Calculated properties

formula & space group & case & functional & result & measured \\
\hline
ZrTiN2 & C2/m & -1.5% uniaxial strain along [100] & r²SCAN & mean atomic volume 11 Å3/atom & - \\
CoSi$_2$ & C2/m, No. 12 & - & r²SCAN & ΔE$_f$ -0.2 eV per atom & CoSi2 (Fm-3m): formation enthalpy -98.7 kJ/mol (powder, 298 K, Knudsen effusion mass spectrometry) \\
MgLu2O4 & Cmce & - & HSE06 & effective mass of electrons 0.36 m₀ & - \\
MgTi$_2$TaO$_6$ & R3, No. 146 & - & RPA@r2SCAN & ΔE$_f$ -2.9 eV per atom & - \\
Fe$_5$B$_2$ & Cmmm, No. 65 & - & rVV10 & ΔE$_f$ -0.2 eV per atom & - \\
CoIn$_8$ & P$\bar{6}$2m, No. 189 & -0.75% biaxial strain in the (0001) plane & r²SCAN & unit-cell edge length a 7.733 Å; cell length c 4.043 Å; ρ 7.753 g cm⁻³; mean nearest-neighbor separation 2.794 Å; shortest In nearest-neighbour distance 2.723 Å; maximum first-shell In–neighbour separation r$_{max}$ 3.217 Å & - \\
BeAs2 & C2/c & at 16 GPa & revPBE0 & computed bandgap energy 1.6 eV & - \\
SnO & Pca21 & +3% uniaxial strain along [100], other dimensions held & r2SCAN+rVV10 & harmonic mean of the directional hole effective masses 0.852 m₀; 50th-percentile optical transition energy 4.557 eV; energy difference ΔE with respect to the unstrained lattice 2.246 meV per atom; uniaxial normal stress (compression negative) 1.517 GPa & - \\